Calculated properties

NiFeB₂ [Pmn2₁], -1.5% [100] uniaxial strain / DFT-LDA / mean density of states in a window of roughly ±0.2 eV centred on E_F 0.509 states/eV per atom
Mn₄N [Pm-3m] / AM05 / mean density of states in a window of roughly ±0.2 eV centred on E_F 0.974 states/eV per atom / degree of spin polarisation around E_F 58.64 % / largest atomic spin magnetic moment 2.438 Bohr magnetons [expt.: ordered moment 3.8 μB (for Mn, 1a site)]
GaBS₂ [P-6m2], (0001)-plane biaxial strain: +2.4%, cell clamped out of plane / rev-vdW-DF2 / strain-induced change in total energy 12.20 meV/atom / mean biaxial stress (tension positive) 4.592 GPa
VTiO₄ [P-42₁m], +3% biaxial strain parallel to (100) / DFT (PBEsol) / mean density of states in a window of roughly ±0.4 eV centred on E_F 0.398 states/eV per atom / degree of spin polarisation around E_F 89.28 % / largest atomic spin magnetic moment 0.955 Bohr magnetons / mean biaxial stress (tension positive) 8.974 GPa
CuSbS₂ [Pnma], +1% [001] uniaxial strain / DFT (PBEsol) / volume per atom 20.1 Å³ per atom [expt.: unstrained CuSbS2 (Pnma): volume 20.70 Å³/atom (diffraction)]
Ti₂HfPb₃O₉ [Cmmm], 6 GPa / MACE-MPA-0+D3(BJ) (machine-learned potential) / volume per atom 12.6 Å³ per atom
monoclinic Nb₆C₅ [C2/m] / DFT (PBEsol) / shortest Nb–X distance (X in the first shell) 2.104 Å / first-shell Nb bond distance (max.) 2.255 Å
Ga₅Pd₃EuHo [Cmc2₁] / PBE+U / lattice parameter a 4.378 Å / cell length b 25.48 Å / c-axis length 6.846 Å
ordered Sn₀.₅Ge₀.₅Pb₂ [P3m1] / DFT (r2SCAN) / C33 58.33 GPa / C44 13.51 GPa / Poisson's ratio from the Hill-averaged bulk and shear moduli 0.315 / longitudinal sound speed in the polycrystalline material 2.675 km s⁻¹ / speed of sound (shear waves, polycrystal) 1.389 km s⁻¹ / θ_D from the mean sound velocity 138.2 K
alpha-PbO [P4/nmm], -1.5% biaxial strain parallel to (001) / PBE+D3(BJ) / min. optical phonon freq. at Γ (imag. as negative) 82.10 1/cm
V₂ZrHfSi₄ [Pmm2] / DFT (PBEsol) / mean density of states in a window of roughly ±0.2 eV centred on E_F 0.500 states/eV per atom
GeGaInSe₄ [I-4m2] / DFT (PBEsol) / E_form -0.30 eV per atom
Al₂Ga₂Ba [Imm2] / MACE-MPA-0 (machine-learned potential) / volume per atom 23.4 Å³ per atom
Ti6IrAg [Pm-3] / revTPSS / mean density of states in a window of roughly ±0.2 eV centred on E_F 1.286 states/eV per atom
ZnGeCS [Pmm2] / DFT (PBEsol) (remark: doubtful: the gap is so narrow that the bands may be inverted) / conduction-band effective mass 0.26 mₑ
SnSi₂O₆ [C2], -2.4% biaxial strain parallel to (001) / HSE06@PBE / calculated lowest direct bandgap 5.296 eV